Calculated properties

According to HSE12s, Pd3Ni3GeSi5 (P4mm) has a density of states within about 0.4 eV of the Fermi energy of 0.225 states/eV per atom.
At the HSE06+D3(BJ) level, ordered WVS2.5Te1.5 (P3m1) shows a density of states within about 0.4 eV of the Fermi energy of 0.085 states/eV per atom, a degree of spin polarisation around EF of 25.64 % and a largest on-site spin moment of 1.189 μB.
According to r2SCAN, ordered TiCoSi0.5Ge0.5 (Pmc21) (Pmc21 order with 25% unlike pairs) has a density of states within about 0.4 eV of the Fermi energy of 0.707 states/eV per atom.
At the SCAN+rVV10 level, WNi2Si3 (Pmc21) (-0.75% biaxial strain in the (100) plane) shows a density of states within about 0.4 eV of the Fermi energy of 0.221 states/eV per atom.
According to r2SCAN, FeGe2 (iron digermanide) (P4/mmm) (spins alternating (100) planes) has a density of states within about 0.4 eV of the Fermi energy of 0.445 states/eV per atom, a largest on-site spin moment of 1.460 μB and a relative energy vs. the run started from ferromagnetic order of 22.87 meV per Fe atom. Experimentally, FeGe2 (I4/mcm) has an ordered moment of 1.2 μB (for Fe).
At the mBEEF level, In8Sn3 (C2/m) (remark: doubtful: the k-mesh, or the interpolation on it, may be too coarse) shows a density of states within about 0.4 eV of the Fermi energy of 0.416 states/eV per atom.
According to r2SCAN, Hf5In11 (P4mm) (on the lattice of Ti5In11) has a density of states within about 0.4 eV of the Fermi energy of 0.345 states/eV per atom.
According to PBEsol, VW3NiSi7 (Pmm2) has a density of states within about 0.4 eV of the Fermi energy of 0.535 states/eV per atom.
At the HSE06 level, Zr4Si5Ge3 (Cm) shows a density of states within about 0.4 eV of the Fermi energy of 0.246 states/eV per atom.
According to LDA, Rb2VCl2Br4 (I4/mmm) (spins parallel) has a density of states within about 0.4 eV of the Fermi energy of 0.443 states/eV per atom, a degree of spin polarisation around EF of 95.73 % and a largest on-site spin moment of 0.912 μB.
According to r2SCAN, Sn13C (I-4m2) has a density of states within about 0.4 eV of the Fermi energy of 0.181 states/eV per atom.
According to PBEsol, SrY2S3 (P-3m1) (P3m1 order with 17% unlike pairs) (remark: doubtful: a label or description may not fit the structure that was computed) has a density of states within about 0.4 eV of the Fermi energy of 0.330 states/eV per atom and an E_rel (reference: P-3m1 ordering, 33% unlike pairs) of 7.454 meV/atom.
According to mBEEF, TiRuSi (Pnma) (-2% uniaxial strain along [010]) (remark: doubtful: the average over energy may be far from the value at the Fermi level itself, and can even change the other way) has a density of states within about 0.4 eV of the Fermi energy of 0.482 states/eV per atom.
At the r2SCAN level, Rh5CuAl6 (Cmmm) shows a density of states within about 0.4 eV of the Fermi energy of 0.362 states/eV per atom, a shear modulus (VRH average) of 75.99 GPa, a modulus of elasticity (Hill average) of 202.2 GPa, a VRH Poisson's ratio of 0.331, a polycrystalline longitudinal sound velocity of 6.222 km/s and an isotropic aggregate VS of 3.129 km/s.
At the r2SCAN level, Mg2MnGa3 (R-3m) shows a density of states within about 0.4 eV of the Fermi energy of 0.302 states/eV per atom and a largest on-site spin moment of 3.159 μB.
According to vdW-DF2, Fe13CoIr2 (P4/mmm) has a density of states within about 0.4 eV of the Fermi energy of 1.046 states/eV per atom, a degree of spin polarisation around EF of 1.08 % and a largest on-site spin moment of 2.346 μB.